Calculated properties

Calculations on Ni3P4 (Pmn2_1) (spin polarisation off) with r2SCAN+rVV10 yield an average volume per atom of 12.9 A^3/atom. With r2SCAN+U, we obtain for FeMoF6 (Imma) (remark: the magnetic order is undecided) a net magnetic moment μ of 0.25 Bohr magnetons per atom. With DFT-r2SCAN, we obtain for Fe5Nb4Ge3 (C2/m) an average volume per atom of 14.2 A^3/atom. With DFT-r2SCAN, we obtain for Al4Au3Na (P4/mmm) an average volume per atom of 19.4 A^3/atom. With DFT-r2SCAN, we obtain for K2Ni2P3O12 (P2_12_12_1) (remark: the magnetic order is undecided) a largest atom-resolved magnetic moment of 0.96 Bohr magnetons and a magnetization of 0.00 T. With DFT-r2SCAN, we obtain for B1 SrSe (spin polarisation off) an average volume per atom of 30.9 A^3/atom. In the lab, SrSe (Fm-3m) shows a volume of 30.23 Å³/atom (diffraction). Calculations on AlSiNSeF2 (P21/c) with r2SCAN+rVV10 yield a net magnetic moment μ of 0.00 Bohr magnetons per atom. With r2SCAN+rVV10, we obtain for Fe2SeS2 (P-1) a ρ of 5.07 g/cc, a decomposition energy ΔEd (compound minus competing phases) of 52 meV/atom, a cohesion energy of 4.19 eV atom⁻¹ and a density of states at the Fermi level of 0.12 per eV per atom. Calculations on Ir3Mn5 (Cmmm) with DFT-r2SCAN (remark: the magnetic order is undecided) yield a net magnetic moment μ of 0.44 Bohr magnetons per atom. With BEEF-vdW, we obtain for IrCaGe2 (Cmcm) a net magnetic moment μ of 0.00 Bohr magnetons per atom. With r2SCAN+rVV10, we obtain for MgNa2As2 (P4/mbm) a shear modulus of elasticity of 26 GPa and an E-modulus of 64 GPa. Calculations on the (10-1) surface of LiGaI4 (P21/c) with r2SCAN+rVV10 yield a γ_surf of 0.17 J/m^2. Calculations on Sc2NiSbO6 (P1) with r2SCAN+U+rVV10 yield a ΔHf of -2.67 eV atom⁻¹. With DFT-HSE06, we obtain for CuSrSF (P4/nmm) a calculated bandgap of 2.87 eV. In experiments on it, the band gap is 3.1 eV. With r2SCAN+rVV10, we obtain for CdPb2As2 (R-3m) a ΔHf of -0.13 eV atom⁻¹. With r2SCAN+rVV10, we obtain for Sn2AgTlTe2 (P3m1) a net magnetic moment μ of 0.00 Bohr magnetons per atom.